[DFT-PBEsol] CuFe in P4/mmm: elastic constant C12 = 53.73 GPa, elastic constant C13 = 158.8 GPa, elastic constant C33 = 239.5 GPa, elastic constant C44 = 109.3 GPa, largest spin moment on one atom = 2.437 μB, orbital moment of the most magnetic element = 0.055 μB; vs experiment: Fe0.5Cu0.5 (alloy, Fm-3m): ordered moment = 2.35 μB (for Fe, low-temperature saturation magnetization)
[DFT-PBEsol] MnPt2Sb in I4/mmm: elastic constant C12 = 136.7 GPa, elastic constant C13 = 154.5 GPa, elastic constant C33 = 242.1 GPa, elastic constant C44 = 29.21 GPa, largest spin moment on one atom = 3.634 μB, magnetocrystalline anisotropy (positive for an easy axis) = -0.312 meV/atom
[DFT-PBEsol] SnMn3 in Pm-3m (remark: not the ground state): elastic constant C12 = 120.6 GPa, elastic constant C44 = 121.2 GPa, largest spin moment on one atom = 1.997 μB, Poisson's ratio (Hill average) = 0.351, longitudinal speed of sound in a polycrystal = 4.482 km/s, transverse speed of sound in a polycrystal = 2.147 km/s; vs experiment: SnMn3 (P63/mmc): ordered moment = 3 μB (for Mn, by neutron diffraction)
[DFT-PBEsol] InFe2Mn in P4/mmm: elastic constant C12 = 152.9 GPa, elastic constant C13 = 92.83 GPa, elastic constant C33 = 169.7 GPa, elastic constant C44 = 90.93 GPa, largest spin moment on one atom = 2.935 μB, magnetocrystalline anisotropy (positive for an easy axis) = -0.187 meV/atom
[DFT-PBEsol] PuGe2 in P6/mmm (remark: not the ground state): elastic constant C12 = 96.78 GPa, elastic constant C13 = 43.71 GPa, elastic constant C33 = 98.20 GPa, elastic constant C44 = 37.66 GPa, largest spin moment on one atom = 5.026 μB, Poisson's ratio (Hill average) = 0.353
[DFT-r2SCAN] Co2TaMg in Fm-3m: elastic constant C12 = 118.5 GPa, elastic constant C44 = 110.3 GPa, largest spin moment on one atom = 0.850 μB, Poisson's ratio (Hill average) = 0.262, longitudinal speed of sound in a polycrystal = 5.522 km/s, transverse speed of sound in a polycrystal = 3.135 km/s
[DFT-PBEsol] TiTaFeCo in F-43m: elastic constant C12 = 164.7 GPa, elastic constant C44 = 69.19 GPa, largest spin moment on one atom = 1.032 μB, Poisson's ratio (Hill average) = 0.350, longitudinal speed of sound in a polycrystal = 5.371 km/s, transverse speed of sound in a polycrystal = 2.577 km/s
[DFT-PBEsol] AuMnSc2C in P4/mmm (remark: not the ground state): elastic constant C12 = 4.34 GPa, elastic constant C13 = 3.79 GPa, elastic constant C33 = 223.4 GPa, elastic constant C44 = 58.24 GPa, Poisson's ratio (Hill average) = 0.150, longitudinal speed of sound in a polycrystal = 4.756 km/s
[DFT-PBEsol] Fe3Mo in Pm-3m: elastic constant C12 = 234.9 GPa, elastic constant C44 = 192.9 GPa, largest spin moment on one atom = 0.657 μB, Poisson's ratio (Hill average) = 0.301, longitudinal speed of sound in a polycrystal = 6.843 km/s, transverse speed of sound in a polycrystal = 3.648 km/s
[DFT-r2SCAN] ordered MnAl0.5Ga0.5 in P4/mmm: elastic constant C12 = 101.5 GPa, elastic constant C13 = 70.89 GPa, elastic constant C33 = 165.7 GPa, elastic constant C44 = 106.2 GPa, largest spin moment on one atom = 2.941 μB, Poisson's ratio (Hill average) = 0.204
[DFT-r2SCAN] Al4CuPt2 in I4/mmm (remark: doubtful): elastic constant C12 = 55.15 GPa
[DFT-r2SCAN] Ir2MnGa in P4/mmm: elastic constant C12 = 127.3 GPa, elastic constant C13 = 202.8 GPa, elastic constant C33 = 313.3 GPa, elastic constant C44 = 137.9 GPa, largest spin moment on one atom = 3.711 μB, Poisson's ratio (Hill average) = 0.334
[DFT-r2SCAN] ZnCo2Fe in Fm-3m: elastic constant C12 = 165.3 GPa, elastic constant C44 = 149.4 GPa, largest spin moment on one atom = 2.887 μB, Poisson's ratio (Hill average) = 0.325
[DFT-r2SCAN] Ni2MnMo in I4/mmm (remark: doubtful): elastic constant C12 = 151.3 GPa, elastic constant C13 = 158.2 GPa, elastic constant C33 = 337.2 GPa, elastic constant C44 = 141.3 GPa, largest spin moment on one atom = 3.075 μB, Poisson's ratio (Hill average) = 0.287
[DFT-PBEsol] Ir2FeCd in Fm-3m: elastic constant C12 = 213.2 GPa, elastic constant C44 = 111.2 GPa, largest spin moment on one atom = 3.165 μB, Poisson's ratio (Hill average) = 0.374, longitudinal speed of sound in a polycrystal = 4.503 km/s, transverse speed of sound in a polycrystal = 2.020 km/s
[DFT-r2SCAN] LiMgPdSn-type CoFeCrGe: elastic constant C12 = 188.4 GPa, elastic constant C44 = 145.6 GPa, largest spin moment on one atom = 2.068 μB, Poisson's ratio (Hill average) = 0.350
[DFT-PBEsol] TiN in P-6m2, at the lattice parameters of MoN: elastic constant C12 = 154.8 GPa, elastic constant C13 = 32.40 GPa, elastic constant C33 = 617.8 GPa, elastic constant C44 = 95.84 GPa, largest spin moment on one atom = 0.466 μB, Poisson's ratio (Hill average) = 0.227; vs experiment: unstrained TiN (Fm-3m): Poisson's ratio = 0.19 (polycrystal, 298 K)